Calculated properties

[PBEsol] orthorhombic Fe3Pd5 intermetallic (space group Cmmm, No. 65), no spin: mean atomic volume = 13.0 Å^3/atom
[PBEsol] orthorhombic PdS2 (palladium sulfide) (space group Pnnm, No. 58): mean atomic volume = 17.1 Å^3/atom; vs observed: PdS2 (Pbca): volume 18.99 Å³/atom (diffraction)
[DD-RSH-CAM+SOC] CdSr2O3 (space group Immm): calculated E_gap = 4.42 eV
[PBEsol] orthorhombic MnB4 (manganese boride) (space group Immm, No. 71), +1.5% shear strain between [001] and [100]: average DOS within approximately ±0.2 eV of the Fermi level = 0.157 states/eV per atom, spin polarization around the Fermi energy = -11.73 %, maximum spin magnetic moment on a single atom = 0.553 μ_B, ΔE vs. the undeformed cell = 1.231 meV per atom, σ_shear = 3.649 GPa
[PET-OMat-S (machine-learned potential)] Ni12In2AlGa (space group I4/mmm), -1.6% biaxial strain in the (001) plane: ΔE vs. the undeformed cell = 3.508 meV per atom, average in-plane normal stress (+ tensile, − compressive) = -3.003 GPa
[WC] Mn2P (space group I4/mcm) (remark: doubtful: it includes the strain energy of another functional's geometry): formation enthalpy = -0.38 eV/atom
[r2SCAN+D3(BJ)] monoclinic C7H8N2O2 (space group Cc, No. 9): mean atomic volume = 8.8 Å^3/atom; vs observed: volume 9.56 Å³/atom (150 K, diffraction)
[HISS] C8H8OS2 (space group P-1) (remark: doubtful: the cell may not be fully relaxed): conduction-band effective mass = 3.70 m₀
[HSE06] trigonal InAlP2 (indium aluminum phosphide) (space group P3m1, No. 156): calculated E_gap = 2.21 eV; vs observed: In0.5Al0.5P (zincblende random alloy, F-43m): smallest direct gap 2.6 eV (film, low-temperature optical absorption)
[PBEsol] orthorhombic Co5PdAl6 intermetallic (space group Cmmm, No. 65): average DOS within approximately ±0.4 eV of the Fermi level = 0.517 states/eV per atom, spin polarization around the Fermi energy = 17.29 %, maximum spin magnetic moment on a single atom = 0.301 μ_B
[HSE06] orthorhombic Li5AgCu intermetallic (space group Imm2, No. 44) (remark: doubtful: it relaxed to a cell whose proportions differ from the given one's by over 8%): formation enthalpy = -0.05 eV/atom
[HSE06] rhombohedral InGa4Al2Sb7 (indium gallium aluminum antimonide) (space group R3m, No. 160): calculated E_gap = 0.63 eV
[evGW0@r2SCAN] hexagonal CO2 (space group P6222, No. 180): calculated Eg^dir = 10.23 eV
[r2SCAN+D3(BJ)] monoclinic C21H12OTe2 (space group P2/c, No. 13) (remark: doubtful: the cells may differ in a second way, such as a distortion that only some of them made, so their differences needn't come from the stated change; without LO-TO splitting): highest Γ-point phonon frequency = 3197 cm⁻¹
[SOGGA] rhombohedral LaFeO3 (lanthanum iron oxide) (space group R-3c, No. 167): average DOS within approximately ±0.2 eV of the Fermi level = 0.541 states/eV per atom, spin polarization around the Fermi energy = -64.08 %, maximum spin magnetic moment on a single atom = 2.543 μ_B; vs observed: LaFeO3 (Pnma): ordered moment 4 μB (for Fe, 290 K, neutron powder diffraction)
[r2SCAN] monoclinic La4NiPt3Sn2 intermetallic (space group Cm, No. 8), +1% biaxial strain in the (010) plane: distance from Sn to its farthest first-shell neighbor = 2.971 Å, strain perpendicular to the (010) plane = -1.266 %